Computed values

Formula & Space group & System & Method & Maximum site-projected spin moment [μB] & expt. \\
\hline
Ni2SiO4 & Fd-3m & +3% biaxial strain in the (001) plane & TASK & 1.738 & Ni2SiO4 (Pnma): ordered moment = 2.08 μB (for Ni, the larger of two sites' moments, at 2 K, by neutron diffraction, on a powder) \\